First-principles data

GGA-PBE run on cubic nickel (Ni) in Fm-3m, (001) facet, 8.7 Å thin film (remark: doubtful: it includes the strain energy of another functional's geometry) finished: surface energy per unit area = 2.21 J m-2 [observed: Ni (Fm-3m): mean surface energy = 2.28 J/m² (crystal-vapor)]
SCAN run on alpha-germanium telluride in R3m, (11-20) facet, 10.4 Å thin film finished: ionization potential = 4.84 eV
r²SCAN run on trigonal NbW3S7Se in P3m1, neutral S on the W site (site 3 of 3), calculated in a cell of 36 atoms (remark: doubtful: the average over energy may be far from the value at the Fermi level itself, and can even change the other way) finished: density of electronic states g(E) within roughly 0.4 eV on either side of the Fermi level = 0.253 states/eV per atom
WC run on niobium carbide (NbC), (001)-oriented film, thickness ~11 Å, Hf replacing the outermost Nb atoms finished: density of electronic states g(E) within roughly 0.2 eV on either side of the Fermi level = 0.320 states/eV per atom
HSE run on trigonal ordered AlP0.5As0.5 in P3m1, (11-20) facet, 9.9 Å thin film finished: ionization potential = 6.02 eV
HSE06@PBE run on α-germanium selenide, 2D sheet, N = 3 layers finished: CBM depth below vacuum = 3.41 eV [observed: GeSe (Pnma): electron affinity = 4.27 eV (ionisation energy less the band gap)]
r²SCAN run on rock-salt PbTe in Fm-3m, (001) surface, 9.6 Å film finished: ionization potential = 4.60 eV [observed: PbTe (Fm-3m): ionisation energy = 4.9 eV (photoemission threshold)]
r²SCAN run on rhombohedral SnSb2Te4 in R-3m, 2D sheet, 1 layer thick finished: CBM depth below vacuum = 4.14 eV
GGA-PBE run on NiTi in P21/m, neutral Ti vacancy, under -1.5% of biaxial strain in the (010) plane, 24-atom cell, Ti-rich finished: E_form = 2.76 eV
r²SCAN run on tetragonal Ru2AlGe in P4/mmm finished: cell volume per atom = 13.3 Å^3/atom
SCAN run on Sc2InGaO6 in R3, Sn substituting for Ga, 1 in 4 finished: calculated largest E_g near the Fermi energy = 3.277 eV, calculated occupied-unoccupied gap = 0.000 eV
HSEsol run on rock-salt strontium sulfide in Fm-3m, (001) facet, 14.8 Å thin film finished: CBM depth below vacuum = 1.98 eV